First-principles data

According to vdW-DF-C09, Cu substituting for Mg (site 1 of 2) in Mg2TiGeO6 (space group R3) (1 in 8) (remark: doubtful) has a net spin moment of the cell of 1 μB and a largest spin moment on one atom of 0.575 μB.
At the PET-OMat-S (machine-learned potential) level, Ti3Co3GeSi2 (space group P-62m) shows an elastic constant C44 of 110.6 GPa and a Poisson's ratio (Hill average) of 0.283.
At the r2SCAN level, hcp Zn (space group P6_3/mmc) shows a density of states within about 0.4 eV of the Fermi level of 0.199 states/eV per atom.
According to PBE+D3(BJ), a sheet of PtS2 (space group P-3m1) (4 layers) has a mean distance to the nearest neighbour of 2.390 Å, a height between the outermost atoms of 16.62 Å and a mean spacing of the layers of 4.723 Å.
According to PBE, As-site Te in B2NAs (space group P-4m2) (1 out of 8) has a lattice constant a of 3.036 Å, a lattice constant c of 4.313 Å, a mean distance from the doped site to its 4 nearest neighbours of 2.151 Å and a change in volume per atom of 2.734 %.
According to LDA, S-site P in Cs2MnS2 (space group Ibam) (with 25% phosphorus) has a net spin moment of the cell of 9 μB and a largest spin moment on one atom of 4.222 μB.
At the PBE level, the (11-20) surface of BaS (space group P63/mmc) (10.9 Å film) (remark: doubtful: it includes the strain energy of another functional's geometry) shows a surface energy of 0.60 J/m².
At the PBEsol level, a (110) slab of rock-salt CdS (13.3 Å thick) shows a mean distance to the nearest neighbour of 2.624 Å, a distance between the film's outermost nuclei of 11.47 Å and a shortest distance between two atoms of 2.568 Å.
At the PBE level, the (010) surface of CoNiSi2 (space group Pmc21) (11.6 Å film) shows a mean distance to the nearest neighbour of 2.257 Å, a distance between the film's outermost nuclei of 10.69 Å and a shortest distance between two atoms of 2.211 Å.
At the MACE-MPA-0 (machine-learned potential) level, CaCu5-type YNi5 shows a volume of 13.7 Å³ per atom. Experiment gives it a volume of 13.65 Å³/atom (diffraction).
According to PBE, a sheet of C4As3PTe2 (remark: doubtful: it includes the strain energy of another functional's geometry) has a formation energy of 0.85 eV per atom.
According to PBEsol, SnSi5Ge5C (space group Pm) has a density of states within about 0.4 eV of the Fermi level of 0.126 states/eV per atom.
According to PET-OMAD-S (machine-learned potential), a neutral Se-on-Hg antisite defect (next to 1 Se and 3 Te) in ordered HgSe0.5Te0.5 (space group P3m1) (36-atom simulation cell, with respect to the elemental phases) has a formation energy of 1.28 eV.
According to PBE, ordered MgS0.5Se0.5 (space group R3m) has a formation energy of -1.33 eV per atom.
At the PBE+D3(BJ) level, a sheet of Pt3S2Se4 (space group C2/m) (2 layers) shows a computed smallest direct gap of 0.476 eV.
At the PET-OMat-S (machine-learned potential) level, Se-site Cl (site 1 of 4) in W2MoReSe8 (space group Pmm2) (1 out of 16) (remark: doubtful: it includes the strain energy of another functional's geometry) shows a substitution energy of 0.54 eV.
At the r2SCAN level, NiSi2 (space group Fm-3m) (remark: doubtful: it includes the strain energy of another functional's geometry) shows a formation energy of -0.34 eV per atom. In experiments on it, the formation enthalpy is -20.7 kcal/mol (CaF2 type).
At the PET-MAD-S 1.6 (machine-learned potential) level, InAlGa4N6 (space group Cm) shows a bulk modulus of 184 GPa.
According to r2SCAN, a sheet of Sn2GeSe6 (space group P-31m) (2L) has a mean electron effective mass of 0.30 electron masses.
At the PBE level, a (10-10) slab of AuAg (space group R-3m) (5.1 Å thick) shows a surface energy of 0.78 J/m².
At the PBEsol level, Ir2Co (space group Immm) shows a computed band gap of 0.00 eV.
According to HSE06@PBE, a sheet of ordered WS1.25Se0.75 (space group Cm) (2L) (remark: doubtful) has an electron affinity of 3.05 eV.
According to PBEsol, O-site N (site 1 of 2) in YScO3 (space group R32) (1 out of 18) has a net spin moment of the cell of 1 μB and a largest spin moment on one atom of 0.508 μB.
According to LDA, a sheet of CdNiTiTe4 (space group R3m) (2L) has a cleavage energy of 0.28 J/m².
According to PBE+D3(BJ), Te-site Br in In3GaTeSe3 (space group P3m1) (1 out of 4) has a substitution energy of -0.32 eV.
According to r2SCAN+rVV10, a sheet of InSe (space group R3m) (2 layers) has an electron affinity of 4.46 eV. Experiment gives InSe (layered, R3m) an electron affinity of 4.45 eV (few layers).
At the r2SCAN level, Ge-site Bi in Sn2CGe (space group P3m1) (1 out of 9) (remark: doubtful: it includes the strain energy of another functional's geometry) shows a substitution energy of 1.36 eV.
At the PBEsol level, a neutral vacant Al site in AlIn3P2As2 (space group Pm) (simulation box of 32 atoms) (remark: doubtful: the moment doesn't fit the electron count, so bands are partly filled on this k-mesh) shows a net spin moment of the cell of 0.765 μB and a largest spin moment on one atom of 0.076 μB.
At the PBEsol level, Pb4SnTe2S3 (space group C2/m) shows a mean distance from Te to its 6 nearest neighbours of 3.164 Å and a mean distance from S to its 6 nearest neighbours of 2.973 Å.
According to PET-OMat-S (machine-learned potential), a (11-20) slab of RhCo (space group P-6m2) (5.2 Å thick) has a surface energy of 2.40 J/m².
At the SevenNet-0 (machine-learned potential) level, GaSc2AlO6 (space group R3) shows an elastic Debye temperature of 642.3 K.
At the HSE06 level, Sb-site As in Bi5Sb3 (space group R3m) (1 out of 12) shows a computed gap between filled and empty levels of 0.000 eV.